Simulation summary

- chalcopyrite silver indium sulfide in I-42d: PBEsol length of lattice vector a 5.804 angstrom, c 11.33 angstrom [experiment: a = 5.82 Å (chalcopyrite, 300 K)]
- Al3C4Nb8Ru in Imm2, Ta substituting for Nb (Ta_Nb) (site 3 of 4), 12.5% Ta: r²SCAN length of lattice vector a 3.115 angstrom, unit cell dimension b 27.60 angstrom, c 5.357 angstrom, avg. dopant–NN distance (3 neighbors) 2.180 angstrom, ΔV_atom/V_atom -0.243 %
- Sb2SnTe4 in R-3m, Sc substituting for Sb (Sc_Sb), 1 in 8: r2SCAN+rVV10 length of lattice vector a 4.321 angstrom, c 42.12 angstrom, avg. dopant–NN distance (6 neighbors) 2.970 angstrom, ΔV_atom/V_atom -0.440 %
- Hg6SSe2Te3 in P1, P substituting for Te (P_Te) (site 1 of 3), 1 in 9: r²SCAN length of lattice vector a 4.416 angstrom, unit cell dimension b 8.874 angstrom, c 10.01 angstrom, avg. dopant–NN distance (4 neighbors) 2.464 angstrom, ΔV_atom/V_atom -2.176 %
- Al4MnPd3 in P4/mmm: PBEsol length of lattice vector a 2.967 angstrom, c 12.35 angstrom
- KZnAs in P-6m2, S substituting for As, 1 in 12: r²SCAN length of lattice vector a 4.192 angstrom, c 5.179 angstrom, avg. dopant–NN distance (3 neighbors) 2.433 angstrom, ΔV_atom/V_atom -0.434 %
- strontium nickel tungstate in I4/m: r²SCAN length of lattice vector a 5.555 angstrom, c 7.956 angstrom [experiment: a = 5.564, c = 7.902 Å (292 K, powder XRD)]
- M-type GdTaO4 in C2/c, Lu substituting for Ta, 1 in 4: PBEsol length of lattice vector a 7.102 angstrom, unit cell dimension b 10.93 angstrom, c 5.168 angstrom, avg. dopant–NN distance (4 neighbors) 2.130 angstrom, ΔV_atom/V_atom 1.103 %
- CdSeTe3Zn3 in R3m, In substituting for Cd (In_Cd), 1 in 4: r²SCAN length of lattice vector a 4.344 angstrom, c 42.59 angstrom, avg. dopant–NN distance (4 neighbors) 2.789 angstrom, ΔV_atom/V_atom 1.286 %
- 8H-silicon carbide in P63mc, Zn substituting for Si (Zn_Si) (site 4 of 4), 3.12% Zn: r²SCAN length of lattice vector a 3.080 angstrom, c 20.23 angstrom, avg. dopant–NN distance (4 neighbors) 2.047 angstrom, ΔV_atom/V_atom 0.657 %
- Ag2CaSe2 in P-3m1, Zn substituting for Ag (Zn_Ag), 1 in 12: r²SCAN length of lattice vector a 4.335 angstrom, c 7.156 angstrom, avg. dopant–NN distance (7 neighbors) 2.806 angstrom, ΔV_atom/V_atom 0.451 %
- Al5Ni4Ru in P4/mmm: r²SCAN length of lattice vector a 2.930 angstrom, c 14.10 angstrom, theoretical density 6.461 g/cm3, average distance from each atom to its closest neighbor 2.500 angstrom, shortest interatomic contact 2.485 angstrom
- magnesium hexafluorotitanate in Fm-3m, Au substituting for Mg (Au_Mg), 1 in 8: r²SCAN length of lattice vector a 7.513 angstrom, avg. dopant–NN distance (6 neighbors) 2.220 angstrom, ΔV_atom/V_atom -6.830 %
- Sn4Ti7 in C2/m, Cd substituting for Sn (Cd_Sn) (10-fold site), 1 in 12: r²SCAN length of lattice vector a 9.877 angstrom, unit cell dimension b 5.706 angstrom, c 8.082 angstrom, avg. dopant–NN distance (10 neighbors) 2.849 angstrom, ΔV_atom/V_atom -0.126 %
- hexagonal sodium phosphide in P63/mmc: r²SCAN length of lattice vector a 4.917 angstrom, c 8.761 angstrom, theoretical density 1.809 g/cm3, average distance from each atom to its closest neighbor 2.869 angstrom, shortest interatomic contact 2.839 angstrom [experiment: a = 4.99 Å (Na3As type), density 1.74 g/cm³ (Na3As type, 298 K)]
- CoCr2Ge in F-43m: PBEsol (remark: doubtful) length of lattice vector a 5.694 angstrom, theoretical density 8.476 g/cm3, average distance from each atom to its closest neighbor 2.466 angstrom, mean separation ⟨d⟩ between chromium and its 8 closest neighbors 2.466 angstrom
- chalcopyrite AgAlS2 in I-42d, Ni substituting for Ag, 1 in 8: r²SCAN length of lattice vector a 5.678 angstrom, c 10.32 angstrom, avg. dopant–NN distance (4 neighbors) 2.352 angstrom, ΔV_atom/V_atom -2.074 %
- Mg2RuH4 in Cmcm, Na substituting for Mg, 1 in 16: r²SCAN length of lattice vector a 7.012 angstrom, unit cell dimension b 8.441 angstrom, c 4.767 angstrom, avg. dopant–NN distance (8 neighbors) 2.377 angstrom, ΔV_atom/V_atom 1.016 %
- Au7Rh in Fm-3m: r²SCAN length of lattice vector a 8.164 angstrom
- Cu4MnSc5 in P4/mmm: r²SCAN length of lattice vector a 3.225 angstrom, c 16.71 angstrom, theoretical density 5.103 g/cm3, average distance from each atom to its closest neighbor 2.813 angstrom, shortest interatomic contact 2.793 angstrom
- Ge2TaTi2Zr in P4mm, Hf substituting for Ti (Hf_Ti), 1 in 8: r²SCAN length of lattice vector a 3.739 angstrom, c 7.417 angstrom, avg. dopant–NN distance (8 neighbors) 2.715 angstrom, ΔV_atom/V_atom 1.306 %
- stannite-type copper cadmium tin sulfide, Zn substituting for Cu (Zn_Cu), 1 in 8: r²SCAN length of lattice vector a 5.614 angstrom, c 10.95 angstrom, avg. dopant–NN distance (4 neighbors) 2.360 angstrom, ΔV_atom/V_atom 1.726 %
- Ir3Ru3W2 in P-6m2, Mo substituting for W (Mo_W) (site 1 of 2), 1 in 6: r²SCAN length of lattice vector a 5.477 angstrom, c 4.373 angstrom, avg. dopant–NN distance (12 neighbors) 2.720 angstrom, ΔV_atom/V_atom -0.069 %
- NaLiInGaS4 in C2: PBEsol length of lattice vector a 8.434 angstrom, unit cell dimension b 10.47 angstrom, c 5.964 angstrom, theoretical density 3.055 g/cm3, average distance from each atom to its closest neighbor 2.397 angstrom, mean separation ⟨d⟩ between sodium and its 4 closest neighbors 2.674 angstrom